First-principles data

rVV10 run on Zr3SSe5 (P3m1) finished: computed smallest direct gap = 0.878 eV
TPSS run on CsRb2KS2 (P-4m2), under uniaxial strain of +1.2% in the [100] direction finished: computed smallest direct gap = 2.468 eV
MVS run on InTe (R3m), -3% biaxial strain in the (0001) plane finished: computed smallest direct gap = 2.475 eV [observed: unstrained InTe (tetragonal TlSe-type, I4/mcm): band gap = 0.4 eV (77 K, scanning tunnelling spectroscopy)]
HSE06 run on Ag3SeF (R3) finished: computed smallest direct gap = 1.594 eV
PBEsol run on HgGa2S2Se2 (C2), strained +1.5% in shear between [100] and [010] finished: computed smallest direct gap = 1.164 eV
PBEsol run on HfZrN2O (I4mm), at a pressure of 3 GPa finished: computed smallest direct gap = 2.006 eV
HSE06 run on ordered LiBr0.2I0.8 (I4/mmm) finished: computed smallest direct gap = 5.289 eV
HSE12s run on SrAl2B2O7 (R32) finished: computed smallest direct gap = 6.675 eV
HSE06 run on rock-salt zinc oxide (Fm-3m), strained +5.4% in shear between [110] and [001] finished: computed smallest direct gap = 3.636 eV [observed: unstrained ZnO (adamantine, P63mc): band gap = 3.3 eV (300 K)]
TASK run on 1T-HfSe2 (P-3m1), +0.75% biaxial strain in the (0001) plane finished: computed smallest direct gap = 2.257 eV [observed: unstrained HfSe2 (1T, P-3m1): smallest direct gap = 2.02 eV (reflectivity)]
HSE06 run on CaS (P63/mmc), -1% uniaxial strain along [11-20] finished: computed smallest direct gap = 3.884 eV [observed: unstrained CaS (Fm-3m): smallest direct gap = 5.3 eV]
HSE06 run on Tl3PS3 (R3m) finished: computed smallest direct gap = 1.771 eV